DFT results

Sc2NiGa (Fm-3m) was studied in DFT-r2SCAN, where its atomic volume equals 17.2 Å3/atom.

BeNaN (P6<sub>3</sub>/mmc, no. 194) was studied in DFT-r2SCAN, where its atomic volume equals 10.0 Å3/atom.

Within DFT-r2SCAN, orthorhombic Ca<sub>2</sub>Ge is found to have an atomic volume of 27.8 Å3/atom. When Ca2Ge (P63mc) is measured, the volume is 31.39 Å³/atom (diffraction).

NOCl (Pnma, no. 62) was studied in r²SCAN+D4, where its atomic volume equals 20.2 Å3/atom.

Within r²SCAN+rVV10, NaK<sub>2</sub>BAs<sub>2</sub> (Immm, no. 71) is found to have an atomic volume of 29.2 Å3/atom.

Within DFT-r2SCAN, PbLiSb (P4/nmm, no. 129) is found to have an atomic volume of 25.9 Å3/atom.

Cu2BeZn (Fm-3m) was studied in DFT-r2SCAN, where its atomic volume equals 11.1 Å3/atom.

Within DFT-r2SCAN, GaNb<sub>2</sub>TaB<sub>4</sub> (P-6m2, no. 187) is found to have an atomic volume of 11.2 Å3/atom.

Within r²SCAN+rVV10, OsLaC (P4/mmm, no. 123) (NM calculation) is found to have an atomic volume of 18.9 Å3/atom.

Ti2RuRh (Fm-3m) was studied in DFT-r2SCAN, where its atomic volume equals 14.5 Å3/atom.

LuHS (P6<sub>3</sub>/mmc, no. 194) was studied in r²SCAN+D4, where its atomic volume equals 13.9 Å3/atom.

TeO2 (Pbcn) was studied in DFT-r2SCAN, where its atomic volume equals 17.8 Å3/atom. In experiments on TeO2 (P41212), the volume is 14.70 Å³/atom (diffraction).

Within r²SCAN+rVV10, HgTl<sub>2</sub>GeS<sub>4</sub> (I-42m, no. 121) is found to have an atomic volume of 24.6 Å3/atom.

AgLuTe2 (P3m1) was studied in DFT-r2SCAN, where its atomic volume equals 30.9 Å3/atom.

Pb<sub>6</sub>IrSr<sub>2</sub> (Fm-3m, no. 225) was studied in DFT-r2SCAN, where its atomic volume equals 30.5 Å3/atom.

Within rev-vdW-DF2, BiPb<sub>2</sub>O<sub>2</sub> (P2<sub>1</sub>/c, no. 14) is found to have an atomic volume of 25.1 Å3/atom.